First-principles data

According to r2SCAN meta-GGA, Ba₂LaRuO₆ (Fm3̄m) (remark: not the ground state) has a magnetic moment of 0.3 μB/atom. At the r2SCAN meta-GGA level, the (110) surface of Heusler MnRu2Ga (Fm-3m) (6.3 Å film) (remark: not the ground state) shows a magnetic moment of 0.7 μB/atom. At the r2SCAN meta-GGA level, a (0001) surface slab of VSn₂ (about 7 Å thick, with aluminum in place of the outermost tin) shows a magnetic moment of 1.1 μB/atom. At the GGA-PBEsol level, FePtCu2 (I-4m2) shows a magnetic moment of 0.8 μB/atom. At the optPBE-vdW level, a (110) film of MnAl4 (about 9 Å thick ({210} on the underlying cubic axes), with Ga for the outermost Al) shows a magnetic moment of 0.4 μB/atom. According to HSE12, Co₂Pt₂Ni₅ (C2/m) (remark: doubtful: the cell isn't fully relaxed) has a magnetic moment of 1.1 μB/atom. At the r2SCAN meta-GGA level, a (112̄0)-oriented surface of NaTbS₂ (R3̄m) (film thickness 4.0 Å) shows a magnetic moment of 1.5 μB/atom. According to r2SCAN meta-GGA, a (110)-oriented surface of gadolinium pyrogermanate (Gd₂Ge₂O₇) (C2/m) (film thickness 5.5 Å) has a magnetic moment of 1.3 μB/atom. At the HSE06 hybrid DFT level, a (101̄0)-oriented surface of triuranium octoxide (U₃O₈) (P6̄2m) (film thickness 5.9 Å) shows a magnetic moment of 0.2 μB/atom. Measurements on FeGe (P213) find a net moment of 0.5 μB/atom (on a bulk sample). At the GGA-PBEsol level, cubic iron germanide shows a magnetic moment of 0.5 μB/atom. According to r2SCAN meta-GGA, MnCoFe₆Ni₁₆ (Cmmm) has a magnetic moment of 1.4 μB/atom. At the BLYP level, a (111)-oriented surface of Tl₂ReCl₆ (Fm3̄m) (film thickness 22.5 Å) (remark: not the ground state) shows a magnetic moment of 0.3 μB/atom. At the r2SCAN meta-GGA level, a (110)-oriented surface of Co₅CuGa₄ (P4/mmm) (film thickness 6.0 Å) (remark: doubtful) shows a magnetic moment of 0.5 μB/atom. At the HSE06 hybrid DFT level, a two-dimensional crystal of MnPt₂Se₆ (C2/m) (2-layer) shows a magnetic moment of 0.3 μB/atom. At the HSE06 hybrid DFT level, HfZr₂Cr₂N₅ (C2/m) shows a magnetic moment of 0.5 μB/atom. At the LDA+U level, Li₃CeSb₂ (P3̄m1) shows a magnetic moment of 0.2 μB/atom. At the r2SCAN meta-GGA level, a (001)-oriented surface of GdBiO₄ (P2₁/c) (film thickness 7.7 Å) shows a magnetic moment of 1.2 μB/atom. According to GGA-PBEsol, a (100)-oriented surface of Sr₂IrCuO₆ (I4/m) (film thickness 10.6 Å) (remark: not the ground state) has a magnetic moment of 0.2 μB/atom. According to PBEsol+SOC, BaPbUCoO₆ (F4̄3m) has a magnetic moment of 0.3 μB/atom. At the GGA-PBEsol level, a (010)-oriented surface of Ni₅Ge (Cmmm) (film thickness 20.7 Å) shows a magnetic moment of 0.2 μB/atom. According to SOGGA, Co2Ni3Cu (P-3m1) has a magnetic moment of 0.8 μB/atom. At the HISS level, a (100) film of HfTiV2O8 (about 10 Å thick (on the ordered crystal's own axes), with Se for the outermost O) shows a magnetic moment of 0.2 μB/atom. At the r²SCAN+rVV10 level, a two-dimensional crystal of VP₂S₆ (R3) (2-layer) shows a magnetic moment of 0.1 μB/atom. At the r2SCAN meta-GGA level, a (001)-oriented surface of Rh₂Ni₃ (Immm) (film thickness 19.2 Å) shows a magnetic moment of 0.9 μB/atom. According to GGA-PBEsol, a (100)-oriented surface of iron monoboride (FeB) (Cmcm) (film thickness 4.2 Å) has a magnetic moment of 0.7 μB/atom. At the r²SCAN+rVV10 level, the (0001) surface of Rh7Co2 (P-31m) (12.8 Å film) (remark: not the ground state) shows a magnetic moment of 0.9 μB/atom. According to mBEEF, the (110) surface of TiMnIrZn (F-43m) (4.2 Å film) (remark: doubtful) has a magnetic moment of 0.8 μB/atom. At the GAM level, MnAuO3 (P21/m) (remark: not the ground state) shows a magnetic moment of 0.8 μB/atom. At the GGA-PBEsol level, a (112̄0)-oriented surface of CoNiCu₂ (R3̄m) (film thickness 4.9 Å) shows a magnetic moment of 0.6 μB/atom. At the r2SCAN meta-GGA level, the (11-20) surface of Fe2CoNi4 (R3m) (4.9 Å film) shows a magnetic moment of 1.6 μB/atom. According to r2SCAN meta-GGA, the (001) surface of Ti2Fe3Pt4 (C2/m) (15.3 Å film) (remark: doubtful) has a magnetic moment of 1.0 μB/atom. According to r2SCAN meta-GGA, a (110)-oriented surface of CoNiSi (Pnma) (film thickness 4.4 Å) has a magnetic moment of 0.4 μB/atom.